PBE+D3 run on LaO (lanthanum monoxide) (space group Fm-3m), (110) slab, thickness t = 10.8 Å (remark: doubtful: it includes the strain energy of another functional's geometry) finished: E_surf = 1.6 J/m^2
HSE06 run on ZrTiO4 (zirconium titanate) (space group I-4m2), (100) slab, thickness t = 7.8 Å finished: ionization energy = 7.8 eV
PBE run on Ca2Ge (space group I4/mmm), La substituting for Ca, under +1.5% of biaxial strain in the (001) plane, 1 in 16 finished: substitutional energy = 0.2 eV
PBE+D3 run on MgS (magnesium sulphide) (space group P6_3mc), neutral vacant S site (site 2 of 2), in the sulfur-rich limit, using a cell of 32 atoms (remark: doubtful: it includes the strain energy of another functional's geometry) finished: formation enthalpy = 4.6 eV
PET-OMat-S+D3(BJ) (machine-learned potential) run on HfZrS6 (space group Pm), two-dimensional crystal, 2L finished: cleavage energy E_cl = 0.4 J/m^2
PBE run on Sn2Pb6Se5Te2S (space group Pm) (remark: doubtful: it includes the strain energy of another functional's geometry) finished: ΔH_mix relative to Sn2Pb6Se5Te3 (Pm) and Sn2Pb6Se5S3 (Pm) = 9.584 meV atom⁻¹
PBEsol run on rutile chromium(IV) oxide, Sc incorporated on the Cr sublattice, 1 in every 8 substituted finished: cell parameter a = 4.447 Å, c lattice constant = 2.902 Å, mean dopant–neighbour distance over the 6 closest atoms = 2.041 Å, relative change in mean atomic volume = 2.847 %
PBE run on orthorhombic magnesium germanium nitride (space group Pna2_1) finished: theoretical band gap = 2.8 eV [observed: MgGeN2 (Pna21): band gap 4.28 eV (film, optical transmittance)]
MACE-MPA-0 (machine-learned potential) run on PtPdGe2 (space group Pmn2_1) finished: V/N = 17 A^3/atom
PBE+D3(BJ) run on GaTe (gallium(II) telluride) (space group R3m), two-dimensional crystal, 2L finished: average electron effective mass = 0.27 m₀
PBE run on tetragonal thallium indium selenide (space group I4/mcm), (101) slab, thickness t = 5.2 Å (remark: doubtful: it includes the strain energy of another functional's geometry) finished: E_surf = 0.1 J/m^2
HSE06 run on Ge2SbAlSe5 (space group P3m1), two-dimensional crystal, 1 layer thick finished: theoretical E_g (direct) = 1.070 eV
r²SCAN+rVV10 run on LiCaSn (space group P-6m2) finished: density of electronic states g(E) within roughly 0.4 eV on either side of the Fermi level = 0.427 states/eV per atom
SevenNet-0 (machine-learned potential) run on monoclinic HfO2 (space group P21/c), Si substituting for Hf, 1 in 8 finished: substitutional energy = 4.3 eV
optB86b-vdW run on Co3Zn2O8 (space group P6_3mc) finished: largest atomic spin magnetic moment = 0.605 μ_B
r²SCAN+D3(BJ) run on WMo3S8 (space group Pmm2), As incorporated on the S sublattice (site 4 of 4), 1 in every 16 substituted finished: cell parameter a = 3.187 Å, b-axis lattice constant = 12.18 Å, c lattice constant = 5.521 Å, mean dopant–neighbour distance over the 3 closest atoms = 2.518 Å, relative change in mean atomic volume = -0.164 %